DFT results

[revTPSS] α-lithium metaborate, -2.25% [001] uniaxial strain, lateral dimensions fixed: mean electron effective mass = 0.60 electron masses
[DFT (LDA)] GaAl2BAs4 in Cm: mean electron effective mass = 0.26 electron masses
[rigid-ion Morse (force field)] Zn2SnGeO6 in R3: lowest optical phonon at the zone centre (negative if imaginary) = 139.4 cm⁻¹
[DFT (LDA)] MoSeTe in P-6m2, -2% biaxial strain parallel to (0001) (remark: without LO-TO splitting): highest zone-center phonon frequency = 343 cm⁻¹
[DFT-PBEsol] hexagonal close-packed osmium, +2.25% biaxial strain parallel to (0001): volume = 14.4 Å³ per atom [measured: unstrained Os (P63/mmc): volume = 13.99 Å³/atom (diffraction)]
[PET-OMAD-S (machine-learned potential)] Al5GaN6 in P3m1: volume = 10.6 Å³ per atom
[DFT-PBE] ScSbSe3, sheet (remark: doubtful): ionization potential = 4.76 eV
[DFT-PBE] trigonal tellurium: lowest optical phonon at the zone centre (negative if imaginary) = 82.18 cm⁻¹
[DFT-PBEsol] PbSnSeTe in P4/mmm, +2% uniaxial strain along [110]: volume = 30.6 Å³ per atom
[DFT (LDA)] spinel tricobalt tetroxide: formation energy = -1.37 eV per atom [measured: formation enthalpy = -910 kJ/mol (298 K)]
[DFT-HSE06] NaLaAsI in P4/mmm: theoretical band gap = 0.61 eV
[optB88-vdW] TaWMo3P5 in P3m1, -2.4% biaxial strain parallel to (10-10): density of states within about 0.2 eV of the Fermi level = 0.400 states/eV per atom